Computed values

Compound, Space group, Theory, Remark, Net moment [μB/atom], experiment
Zn16Sn16As8P23N, #3, r2SCANh, -, 0.00, -
ZrWTeO8, #5, DFT (r2SCAN), -, 0.00, -
Ag2Hg2SiSe3S2, #1, DFT (r2SCAN), -, 0.00, -
Ca2Gd3Si3O13, P63/m, DFT (r2SCAN), the magnetic order is undecided, 0.38, -
Ti9Mo6N14, #193, DFT (r2SCAN), -, 0.00, -
GaAl2Se3, #15, r2SCAN+D4, -, 0.00, -
FeGaO3, R-3, r2SCAN+U+rVV10, -, 0.00, "FeGaO3 (orthorhombic Pc2_1n, Pna21): saturation moment per atom 0.09 μB (ceramic, 5 K, vibrating sample magnetometry)"
KNi9Ge4, #140, DFT (r2SCAN), -, 0.00, -
InSnSbTe, #160, r2SCAN+rVV10, -, 0.00, -
CsGaSb4Si2Se12, P-42c, r2SCAN+rVV10, -, 0.00, -
BaAu5, P6/mmm, DFT (r2SCAN), -, 0.00, -
BaTiO3, #148, hybrid DFT (HSE06), -, 0.00, -
HgC8F15, #2, rev-vdW-DF2, -, 0.00, -
Ba9Bi2Te6, #63, r2SCAN+rVV10, -, 0.00, -
Sc2Zr7N10, #194, DFT (r2SCAN), -, 0.00, -
Y16AlSi11, P-4, DFT (LDA), -, 0.00, -
HfSnO4, #13, r2SCAN+rVV10, -, 0.00, -
MnPt4, #12, DFT (r2SCAN), -, 0.46, -
AgMo2O7, P-1, r2SCAN+U, -, 0.00, -
LiPt4Sn7, #215, DFT (r2SCAN), -, 0.00, -
CoAl3O6, #167, r2SCAN+U, -, 0.00, -
Ba2CdSeO6, #225, hybrid DFT (HSE06), -, 0.00, -
RbY2AsTe2, #164, r2SCAN+rVV10, -, 0.00, -
PaCo2, #164, r2SCAN+rVV10, the magnetic order is undecided, 0.40, -
Y3Ir3Sn, #63, DFT (r2SCAN), -, 0.00, -
GdHfO2N, #62, DFT (r2SCAN), -, 0.00, -
Na2ZnGeO4, Pc, DFT (r2SCAN), -, 0.00, -
NaAg2Al3F12, #63, hybrid DFT (HSE06), -, 0.00, -
MnSe2O7, C2/c, r2SCAN+U+rVV10, -, 0.00, -
Ru3Ir2ZnSi4, #12, DFT (r2SCAN), -, 0.00, -
GeS2, I-4, r2SCAN+rVV10, -, 0.00, -
Cd2BeO3, #36, hybrid DFT (HSE06), -, 0.00, -